DFT results

| Crystal | Space group | System | Functional | Result | experiment |
|---|---|---|---|---|---|
| MnO8Rh2S | P2/m, monoclinic | - | DFT (PBEsol) | near-Fermi-level density of states (DOS, window half-width ≈ 0.4 eV) 0.348 states/eV per atom; spin polarization P close to the Fermi level 2.24 %; largest atomic spin magnetic moment 1.439 Bohr magnetons | - |
| Al2Pd | Fm-3m, cubic | at 4 GPa | DFT-LDA | cell volume per atom 16.2 Å³ per atom | - |
| ordered In0.75Ga0.25As0.5Sb0.5 | Pmm2, orthorhombic | - | DFT (PBEsol) | Debye temperature from elastic constants 224.3 K | - |
| CsCl-type MnRh | - | - | DFT (PBEsol) | cell volume per atom 13.5 Å³ per atom | volume = 14.10 Å³/atom (diffraction) |
| ordered Hg0.2Zn0.8S0.6Se0.4 | Imm2, orthorhombic | - | DFT (r2SCAN) | effective mass of electrons 0.14 m0 | - |
| BN4Sc3 | Imm2, orthorhombic | - | hybrid DFT (HSE06) | calculated band gap E_g 2.87 eV | - |
| ScMnF5 | C2/c | - | DFT (r2SCAN) | calculated band gap E_g 3.47 eV | - |
| Pt3Pd2In | Fddd | at 5 GPa | DFT (r2SCAN) | near-Fermi-level density of states (DOS, window half-width ≈ 0.4 eV) 0.776 states/eV per atom | - |